DFT results

Formula	Symmetry	Case	observed	Functional	Remark	Volume [Å³ per atom]
NaLiBeGeSe4	No. 82	+0.5% uniaxial strain along [001]	-	HSE06	-	23.1
B6As5Sb	No. 8	-	-	PBEsol	-	14.3
HfV3Al2C2	P3m1	-	-	PET-OMAD-S (machine-learned potential)	-	12.8
stannite copper manganese tin sulfide	No. 121	-	-	PET-OMat-S (machine-learned potential)	-	20.6
CIN	No. 59	-	-	vdW-DF3-opt1	-	25.0
Mn5Ga2Ge (manganese gallium germanide)	No. 119	-2% biaxial strain in the (001) plane	-	HSE06	not the ground state	16.2
Sc3Ir2Hg3	P-62m	-	-	MS-B86bl	-	19.5
ordered Mg0.5Cd0.5Y3In2	No. 123	-	-	MACE-MPA-0 (machine-learned potential)	-	26.9
NbHf2SiC4	No. 156	-	-	r²SCAN	-	14.0
FeIr3 intermetallic	No. 221	+1.5% biaxial strain in the (111) plane	-	MACE-MPA-0 (machine-learned potential)	-	14.3
alpha-niobium dioxide	-	-	volume 11.59 Å³/atom (diffraction)	r²SCAN+D3(BJ)	-	11.7
PtCu2 intermetallic	No. 164	-	-	BLYP	-	14.1
GaB3N2Sb2	No. 6	-	-	r²SCAN+rVV10	-	14.5
Zr5Au3 intermetallic	No. 123	-	-	MACE-MPA-0 (machine-learned potential)	-	20.9
Sc4C2SbAs	No. 187	+0.5% biaxial strain in the (11-20) plane	-	PBEsol	-	16.8
Ba2FeCu3Ga10 intermetallic	No. 8	at 5 GPa	-	r²SCAN	-	17.5
GaAlBAs2P	No. 4	-	-	PET-OMat-S+D3(BJ) (machine-learned potential)	-	18.6
Ca5Ga2As4 (calcium gallium arsenide)	No. 64	-	-	PBEsol	-	28.3
Co7Cu intermetallic	No. 44	-	-	r²SCAN	-	10.8
BeMg3S4 (beryllium magnesium sulfide)	No. 121	-	-	HSE06	-	20.3
gamma-tellurium dioxide	No. 19	-	volume 15.23 Å³/atom (diffraction)	r²SCAN	-	15.7
BiTeF	P3m1	-	-	PBEsol+D3(BJ)	doubtful: it relaxed to a cell whose proportions differ from the given one's by over 8%	22.6
Ba4SbTe2Br	No. 139	-	-	MS-B86bl	-	44.5
ordered Zn0.6Hg0.4Se0.2Te0.8	No. 160	-	-	HSE06	-	30.3